DFT results

CsRbCdH₄ (Cmcm) by r2SCAN + SOC -> r2SCAN gap with the coupling 3.64 eV
LaNb₃O₉ (C2/m) by r2SCAN + SOC -> r2SCAN gap with the coupling 2.32 eV [expt.: LaNb3O9 (perovskite): band gap 3.22 eV]
KGaAl₂Br₈ (R3̄) by r2SCAN + SOC -> r2SCAN gap with the coupling 4.13 eV
AcB₃O₆ (Ibam) by r2SCAN + SOC -> r2SCAN gap with the coupling 5.51 eV
Rb₃TaH₈ (C2/c) by r2SCAN + SOC -> r2SCAN gap with the coupling 2.83 eV
C8H24Cl2N2Si4 (P21/c) by r2SCAN + SOC -> r2SCAN gap with the coupling 5.42 eV
Rb₂Ge₃P₃ (C2/m) by r2SCAN + SOC -> r2SCAN gap with the coupling 1.52 eV
NaInAl₂Br₈ (P3̄m1) by r2SCAN + SOC -> r2SCAN gap with the coupling 3.86 eV
Y3AlSe6 (Cmc21) by r2SCAN + SOC -> r2SCAN gap with the coupling 2.11 eV
Mg₂InSbN₄ (Pmn2₁) by r2SCAN + SOC -> r2SCAN gap with the coupling 1.53 eV
RbB₃N₂H₁₂ (P2₁/c) by r2SCAN + SOC -> r2SCAN gap with the coupling 6.62 eV
KCuF6 (C2/m) by r2SCAN + SOC -> r2SCAN gap with the coupling 0.99 eV
BiCdO₂Br (P2₁/m) by r2SCAN + SOC -> r2SCAN gap with the coupling 2.95 eV [expt.: BiCdO2Br (alloy, I4/mmm): band gap 2.76 eV (nanostructure, diffuse reflectance)]
C₆H₈N₁₂Zn (P1̄) by r2SCAN + SOC -> r2SCAN gap with the coupling 3.51 eV
InTa(PO₄)₂(SO₄) (Cc) by r2SCAN + SOC -> r2SCAN gap with the coupling 3.86 eV
K₂NaCo(NO₂)₆ (Fm3̄) by r2SCAN + SOC -> r2SCAN gap with the coupling 2.94 eV